## CoGa₅Hf in P4/mmm, -0.5% biaxial strain in the (001) plane
optB88-vdW results
mean atomic volume: 16.3 Å³ per atom

## InMo₃Te₃ in P6₃/m
r2SCAN results
mean atomic volume: 26.3 Å³ per atom

## elemental iron (Fe) in Fm3̄m
optB86b-vdW results
remark: doubtful
mean atomic volume: 10.0 Å³ per atom
experimental value: volume = 11.58 Å³/atom (diffraction)

## ordered Ti₀.₅Zr₀.₅S₂ in P3̄m1, -1.2% biaxial strain in the (0001) plane
CHGNet 0.3.0+D3(BJ) (machine-learned potential) results
mean atomic volume: 20.2 Å³ per atom